formula; space group; case; theory; remark; calculated band gap [eV]; experiment
CdSb; Pbca; -; vdW-DF-C09; doubtful: so small a gap may close between the k-points; 0.05; band gap = 0.48 eV (orthorhombic)
Na3AlP2 (sodium aluminum phosphide); C2/c; -4.5% biaxial strain parallel to (001), zero out-of-plane strain; GLLB-SC; -; 3.47; -
Ca2NH; P-3m1; lattice fixed to that of Ca2NF; DFT-PBEsol; -; 1.66; -
YNbO4 (yttrium niobium oxide); P-4m2; under 6 GPa; DFT-PBE; -; 1.64; YNbO4 (monoclinic fergusonite, C2/c) at ambient pressure: band gap = 4.55 eV (powder, UV-vis diffuse reflectance)
β-ThNi2P2; -; -; DFT-r2SCAN; -; 0.00; -
MgZnO2 (magnesium zinc oxide); P3m1; +3% strain applied along the [0001] axis; HSE06@PBE; -; 3.50; MgZnO2 (alloy, P63mc): band gap = 4.5 eV (film)
KAg2PS4; I-42m; at 6 GPa; GW (G0W0 from PBE); -; 1.92; KAg2PS4 (I-42m) at ambient pressure: optical gap = 2.92 eV (at an unstated temperature, from a Tauc plot)
InGaAl2P4 (indium gallium aluminum phosphide); P-42m; -1.2% strain applied along the [001] axis; HSE06@PBE; -; 2.26; -